Simulation summary

* Na4SrTe2F2 [P4/mmm]: PBE+D4 electron effective mass m* 0.38 m₀
* potassium sulfide (K2S) [Fm-3m]: r²SCAN calculated bandgap 2.97 eV
* Ge3Si3N8 [Imm2], +3% biaxial strain in (001), no Poisson relaxation: PBE+D3 electron effective mass m* 0.39 m₀
* trigonal FePO4: PET-OMat-S (machine-learned potential) (remark: not the ground state) mean atomic volume 15.0 Å3/atom [measured: volume = 13.66 Å³/atom (293 K, diffraction)]
* Ni8GeSi3 [Imm2], P = 2 GPa: GFN1-xTB (tight binding) mean atomic volume 12.4 Å3/atom
* barium calcium titanium oxide (BaCaTi2O6) [P4/mmm], -1.5% biaxial strain parallel to (001): GGA-PBEsol (remark: doubtful) strain-induced change in total energy 7.104 meV per atom
* Ir3Si [Pm-3m], on the lattice of Ni3Si: r²SCAN calculated bandgap 0.00 eV
* hafnium zirconium nitride (HfZr2N3) [Cm]: PET-OMAD-S (machine-learned potential) formation energy per atom -1.93 eV/atom
* TiAgGa2 [Fm-3m]: GGA-PBE bulk modulus 90 GPa
* β-Ga2O3 [C2/m], -1.2% biaxial strain in the (001) plane: MACE-MPA-0+D3(BJ) (machine-learned potential) strain-induced change in total energy 3.096 meV per atom, mean in-plane normal stress in the tension-positive convention -3.873 GPa
* MgHF [F-43m]: GGA-PBEsol directionally averaged hole effective mass (harmonic mean) 0.836 m₀
* calcium zirconium titanium oxide (Ca2ZrTiO6) [P4/mmm]: GGA-PBEsol calculated bandgap 2.33 eV
* Sn5SiGe6 [P31m], +2% biaxial strain in the (0001) plane: GFN1-xTB (tight binding) mean atomic volume 27.9 Å3/atom
* niobium tungsten molybdenum sulfide (NbWMo2S8) [P3m1]: GFN1-xTB (tight binding) stiffness matrix element C33 89.73 GPa, stiffness matrix element C44 4.44 GPa
* SiGe [P3m1]: SevenNet-l3i5 (machine-learned potential) Hill-averaged shear modulus GH 38.50 GPa, aggregate Young's modulus Y (VRH) 99.40 GPa, stiffness matrix element C11 136.2 GPa, stiffness matrix element C12 55.65 GPa, stiffness matrix element C13 49.35 GPa, stiffness matrix element C33 131.6 GPa
* TiHf intermetallic [Pmm2]: PET-MAD-S 1.6 (machine-learned potential) formation energy per atom 0.01 eV/atom